crystal	space group	system	functional	remark	result	lab value
trigonal HfTa2NbN4	P3m1	neutral tantalum vacancy (site 2 of 2), simulation box of 32 atoms	DFT (r2SCAN)	-	density of states N(E) averaged over approximately EF ± 0.4 eV 0.264 states/eV per atom	-
tetragonal ordered Mg0.5Cd0.5IrRhAl	P-4m2	-	DFT (r2SCAN)	doubtful	density of states N(E) averaged over approximately EF ± 0.4 eV 0.320 states/eV per atom	-
cubic CaCo4Cu3O12	Im-3	nickel-for-cobalt substitution, 1 of 8 replaced	hybrid DFT (HSE06)	-	total spin moment per cell 5 μB; max. atomic spin moment ms 1.604 μB	-
monoclinic Al5PNAsSb2	Cm	-	hybrid DFT (HSE06)	-	calculated bandgap energy 0.00 eV	-
Sc2Zn2O5	P-3m1	-	r²SCAN+D3(BJ)-ATM	-	V/N 11.3 Å³ per atom	-
monoclinic ordered Ga0.75Al0.25As	P21	neutral gallium-on-arsenic antisite (site 4 of 4), relative to the pure elements, supercell of 64 atoms	r²SCAN-L	doubtful: it includes the strain energy of another functional's geometry	formation energy E_f 1.44 eV	-
TlCr5S8	C2/m	neutral S vacancy (site 1 of 4), 28-atom cell, from the pure elements	DFT (r2SCAN)	not the ground state	formation energy E_f 3.21 eV	-
tetragonal Ti5AuIn4	P4/mmm	neutral indium-on-titanium antisite (site 2 of 3), simulation box of 40 atoms	DFT (PBEsol)	-	density of states N(E) averaged over approximately EF ± 0.4 eV 0.882 states/eV per atom	-
tetragonal ordered PbSe0.5Te0.5	P4/nmm	-	hybrid DFT (HSE06)	-	calculated smallest direct gap 0.811 eV	PbSe0.5Te0.5 (alloy, Fm-3m): band gap 0.3 eV (300 K, optical gap)
CuCrSnSe4	Imma	-	GAM	-	density of states N(E) averaged over approximately EF ± 0.4 eV 0.273 states/eV per atom; spin polarization around the Fermi energy 28.46 %; max. atomic spin moment ms 3.415 μB	-
Hf13Re2Te10	I4	far pair	DFT-LDA	doubtful: it includes the strain energy of another functional's geometry	pair interaction energy (negative = attractive) 1.245 eV	-
monoclinic SnGeS3	P21/c	-	hybrid DFT (HSE06)	-	calculated widest gap in the density of states around EF 2.170 eV; calculated gap between the highest occupied and lowest unoccupied levels 2.170 eV	band gap 2.23 eV